First-principles data

Q: What does rSCAN give for FeRh3Al2 intermetallic (space group P4/mmm, no. 123)?
A: The computed band gap is 0.00 eV.

Task: estimate the GGA-PBEsol result for In8N3As4Sb (space group P3m1, no. 156).
Answer: computed band gap 0.00 eV

Task: estimate the SCAN+rVV10 result for BaGaSiF (space group P4/nmm, no. 129).
Answer: computed band gap 0.00 eV

Task: estimate the GGA-PBEsol result for gadolinium niobium sulfide (GdNbS4) (space group C2/c, no. 15) (remark: doubtful: the gap is so narrow that the bands may be crossed or inverted).
Answer: computed band gap 0.07 eV

Q: What does HSE give for Y2WMoSi2C (space group Cm, no. 8) (+1% [001] uniaxial strain)?
A: The computed band gap is 0.00 eV.

Task: estimate the HSE06+D3(BJ) result for Hf2NbS3Te3 (space group P3m1, no. 156) (-3% biaxial strain parallel to (0001)).
Answer: computed band gap 0.00 eV

Task: estimate the HSE result for NiRu intermetallic (space group Pm-3m, no. 221).
Answer: computed band gap 0.00 eV

Task: estimate the r²SCAN result for niobium chromium indium boride (NbCr2InB4) (space group Pmmm, no. 47).
Answer: computed band gap 0.00 eV

Task: estimate the HSE result for Ga3Al2As5 (space group I-4m2) (-1.5% uniaxial strain along [100]) (remark: doubtful: the k-mesh, or the interpolation on it, may be too coarse).
Answer: computed band gap 1.87 eV
When Al0.40Ga0.60As (alloy, F-43m) is measured, the band gap is 1.92 eV (film, 296 K, band-edge photoluminescence peak energy, composition by AES).

Q: What does GW (G0W0 from r2SCAN) give for SO2 (space group Aea2) (at 0.5 GPa)?
A: The computed band gap is 6.70 eV.

Q: What does rVV10 give for C20H10N4O2 (space group P-1)?
A: The computed band gap is 1.16 eV.

Q: What does LDA give for C3H4I2O2 (space group P21/c, no. 14) (at 1.5 GPa)?
A: The computed band gap is 2.50 eV.

Q: What does r²SCAN give for FePd4Ni4 (space group I4/mmm) (-3% biaxial strain in the (110) plane)?
A: The computed band gap is 0.00 eV.

Q: What does HSE give for lithium cobalt fluoride (LiCoF4) (space group Cmmm, no. 65) (remark: not the ground state)?
A: The computed band gap is 3.88 eV.

Task: estimate the rVV10 result for C2H4N2S2 (space group P21/c, no. 14).
Answer: computed band gap 2.00 eV

Task: estimate the optPBE-vdW result for sodium scandium silver chloride (NaScAg2Cl6) (space group R3, no. 146) (at 3 GPa).
Answer: computed band gap 2.98 eV

Task: estimate the WC result for scandium hafnium nitride (ScHfN) (space group P-6m2, no. 187) (at 10 GPa).
Answer: computed band gap 0.00 eV

Q: What does HSE give for Cu4Al2InBS8 (space group C2, no. 5)?
A: The computed band gap is 2.68 eV.

Task: estimate the r²SCAN result for kyanite (Al2SiO5) (space group P-1) (-3.6% biaxial strain in the (100) plane).
Answer: computed band gap 7.06 eV
In experiments on unstrained Al2SiO5 (kyanite, P-1), the band gap is 9.4 eV (300 K, normal-incidence specular reflectance).

Task: estimate the HSE12 result for C20H8N2S4 (space group P21, no. 4) (at 3 GPa).
Answer: computed band gap 2.42 eV

Q: What does DD-PBE0 give for titanium tin oxide (TiSn3O8) (space group Immm, no. 71)?
A: The computed band gap is 3.99 eV.

Q: What does rVV10 give for BiSb3P4Te4 (space group P1, no. 1) (remark: doubtful: the gap is so narrow that the bands may be crossed or inverted)?
A: The computed band gap is 0.04 eV.

Q: What does GW (G0W0 from HSE06) give for zinc tin oxide (ZnSnO3) (space group Amm2, no. 38)?
A: The computed band gap is 2.88 eV.
In the lab, ZnSnO3 (R-3) shows an optical gap of 3.7 eV (at an unstated temperature, by optical absorption).

Q: What does HSE give for calcium platinum oxide (CaPtO3) (space group P6322, no. 182)?
A: The computed band gap is 3.86 eV.

Q: What does HSE give for BaSr3Pd (space group I4mm)?
A: The computed band gap is 0.00 eV.

Task: estimate the r²SCAN result for TiCo2CuAlGa (space group Pmm2, no. 25) (Pmm2-type order, 50% pairs of dissimilar atoms).
Answer: computed band gap 0.00 eV

Q: What does LAK give for TiRuCN (space group R3m, no. 160)?
A: The computed band gap is 0.00 eV.

Q: What does PBEsol+DMFT give for VPtTe4 (space group P2/m)?
A: The computed band gap is 0.00 eV.

Task: estimate the HSE06+D3 result for C4H4Br2 (space group P-1, no. 2).
Answer: computed band gap 3.72 eV

Q: What does HSE give for Pb4SnSe3Te2 (space group I4mm, no. 107) (-1% biaxial strain parallel to (001))?
A: The computed band gap is 0.63 eV.

Task: estimate the mBEEF result for InGa4N2As3 (space group R3m).
Answer: computed band gap 0.00 eV

Q: What does HSE give for CdB2O3F2 (space group P31m, no. 157)?
A: The computed band gap is 4.84 eV.